First-principles data

According to PBEsol, the (110) surface of BaSr3Pd in Cmc21 (14.8 Å film) (remark: doubtful: the cells may differ in a second way, such as a distortion that only some of them made, so their differences needn't come from the stated change) has a workfunction of 2.37 eV. At the r2SCAN level, cubic ScIrBi in F-43m shows a formation energy per atom of -0.71 eV per atom. At the PBEsol level, the (001) surface of MnAlSi in P4/nmm (5.7 Å film) (remark: doubtful) shows a total magnetic moment per atom of 0.58 μB/atom. At the r2SCAN level, YCu2Zn in Pnma shows an electronic density of states near the Fermi level (within about 0.4 eV) of 0.498 states/eV per atom. According to r2SCAN+rVV10, neutral O_{i} in monoclinic Hf6CN5 in P2/m (calculated in a cell of 24 atoms) has an electronic density of states near the Fermi level (within about 0.4 eV) of 0.185 states/eV per atom. At the PET-OMat-S (machine-learned potential) level, tetragonal Rb2NbCl4Br2 in I4/mmm shows a formation energy per atom of -1.69 eV per atom. According to LDA, monoclinic Si2GeSb3Te9 in Cm has a computed band gap Eg of 0.00 eV. At the SOGGA level, the (101) surface of NbAu4 in I4/mmm (5.7 Å film) (remark: doubtful: it includes the strain energy of another functional's geometry) shows a surface energy per unit area of 1.62 J/m^2. At the HISS+SOC level, the monoclinic Zn3SeTe2 (010) surface in Cc (film thickness 12.6 Å) shows an ionisation energy of 5.89 eV. At the PBEsol level, the (010) surface of Cs2Cd2OSe2 in C2/m (8.7 Å film) shows a surface energy per unit area of 0.39 J/m^2. At the HSE06 level, CaZn3Ga in I4mm shows an electronic density of states near the Fermi level (within about 0.2 eV) of 0.348 states/eV per atom. According to EAM (force field), B19 TiPt in Pmma has a V/N of 16.2 Å3/atom. Measurements on TiPt (Pm-3m) find a volume of 16.26 Å³/atom (diffraction).